Simulation summary

Compound  Symmetry  Theory  Volume [Å³ per atom]  experimental value
triclinic BeLiH3  P-1, #2  r²SCAN  8.1  BeLiH3 (Pnma): volume = 6.30 Å³/atom (diffraction)
tetragonal rubidium cobalt trichloride  P4/mmm, #123  r²SCAN+rVV10  22.9  -
U7As2N10  P-3m1  r²SCAN  14.9  -
triclinic vanadium antimonate  P1, #1  r²SCAN+rVV10  11.5  -
LiNi2F6  P312  r²SCAN+U  10.8  -
Fe3Co4Si  Im-3m  r²SCAN  11.2  -
HgTe  P2/c  r²SCAN+rVV10  31.0  HgTe (F-43m): volume = 33.70 Å³/atom (diffraction)
monoclinic Fe5Li3O9  P2_1, #4  r²SCAN  11.9  -
cubic TaAg3S4  I-43m, #217  r²SCAN  19.8  -
KMn2Zn2As3  Pmma  r²SCAN  21.9  -
tetragonal GaInZnTe4  I-4, #82  r²SCAN  32.4  -
orthorhombic Hg3S2I2  Imma, #74  HSEsol  31.5  -
tetragonal FeSrH8  P4/nmm, #129  r²SCAN  8.1  -
monoclinic Mn2KO4  P2_1/m, #11  r²SCAN+U  13.5  -
Eu2Rh2Ge  Immm  GGA-PBE  21.6  -
rhombohedral magnesium silicofluoride  R-3, #148  r²SCAN0  11.1  -